DFT results

[GW (G0W0 from PBE)] BaYF5 (space group P4/mmm): calculated band gap = 9.8 eV
[rMS-RPBEl] Sc2InAlN4 (space group R-3m), +1.5% biaxial strain in the (0001) plane: calculated band gap = 1.7 eV
[HSE06] BaIn2SnO6 (space group R3, rhombohedral): calculated band gap = 2.7 eV
[PBEsol] Na2AuCuTe2 (space group P-6m2, hexagonal): calculated band gap = 0.0 eV
[HISS] Pt3Cd2Cu (space group P-3m1): calculated band gap = 0.0 eV
[HSE06] V4GaGe (space group P4/mmm, tetragonal), under biaxial strain of -2% in the (001) plane: calculated band gap = 0.0 eV
[HSE06] Co3PtN (space group Pm-3m), +2% biaxial strain in the (001) plane, other dimensions held: calculated band gap = 0.0 eV
[HSE06] NaGdSe2 (space group R-3m): calculated band gap = 2.4 eV
[HSE06] CuScSn (space group P63mc, hexagonal): calculated band gap = 0.0 eV
[DD-RSH-CAM] r-BN (space group R3m), +2% biaxial strain in the (0001) plane, other dimensions held: calculated band gap = 6.3 eV; vs lab value: unstrained BN (3-layer polytype, R3m): optical gap 5.95 eV (8 K, micro-photoluminescence)
[PBEsol] Ti2Ag2Cu2InAl (space group P-4m2): calculated band gap = 0.0 eV
[evGW0@r²SCAN] KSePS (space group Cc), on the lattice of KSeAsS: calculated band gap = 3.3 eV
[PBEsol+DMFT] Co4HfGa3 (space group Im-3m): calculated band gap = 0.0 eV
[TPSSh] ZnMoN2 (space group P63/mmc): calculated band gap = 0.8 eV
[QSGW] BaMg2O3 (space group Immm), at 4 GPa: calculated band gap = 6.4 eV
[PBE0] MgGaNO (space group Pca21, orthorhombic): calculated band gap = 4.1 eV